{"compound": "WPd4", "space_group": "I4/m, no. 87", "method": "HSE06", "formation energy [eV/atom]": -0.14}
{"compound": "Pt2Al3", "space_group": "P-3m1, no. 164", "method": "r²SCAN-L", "formation energy [eV/atom]": -0.98, "expt.": "formation enthalpy = -475 kJ/mol (quoted from the de Boer and Pretorius compilations)"}
{"compound": "CsKAuP", "space_group": "P21/m, no. 11", "method": "r²SCAN", "formation energy [eV/atom]": -0.58}
{"compound": "Cu3AgGe2S4Te2", "space_group": "P1", "method": "r²SCAN", "formation energy [eV/atom]": -0.29}
{"compound": "CuPdNi2Ge2", "space_group": "P4mm", "method": "HSE06", "formation energy [eV/atom]": -0.30}
{"compound": "MgScZnGa", "space_group": "Pmmm, no. 47", "method": "PET-OMat-S (machine-learned potential)", "formation energy [eV/atom]": -0.37}
{"compound": "Rb2NaInCl4", "space_group": "P2/m, no. 10", "method": "HSE06", "formation energy [eV/atom]": -1.70}
{"compound": "Ta4Si2CN", "space_group": "P-3m1, no. 164", "method": "PBEsol", "formation energy [eV/atom]": -0.66}
{"compound": "GaSc2In3N6", "space_group": "P3m1, no. 156", "method": "PBEsol", "formation energy [eV/atom]": -0.59}
{"compound": "TiRhCu2", "space_group": "P4/mmm, no. 123", "method": "WC", "formation energy [eV/atom]": -0.30}
{"compound": "ZrCu2Ga", "space_group": "Fm-3m, no. 225", "method": "PET-OMAD-S (machine-learned potential)", "formation energy [eV/atom]": -0.34}
{"compound": "CaIn3", "space_group": "Pm-3m", "method": "PBEsol+D3(BJ)", "formation energy [eV/atom]": -0.41}
{"compound": "AgZnNO4", "space_group": "I-4, no. 82", "method": "RPA@r²SCAN", "formation energy [eV/atom]": -0.36}
{"compound": "CsRbSe", "space_group": "F-43m, no. 216", "method": "SevenNet-0 (machine-learned potential)", "formation energy [eV/atom]": -1.07}
{"compound": "Li3Rh6SiGe2", "space_group": "Immm, no. 71", "method": "PBEsol", "formation energy [eV/atom]": -0.73}
{"compound": "Co4Mn3Fe", "space_group": "Im-3m, no. 229", "method": "PET-OMat-S (machine-learned potential)", "formation energy [eV/atom]": -0.06}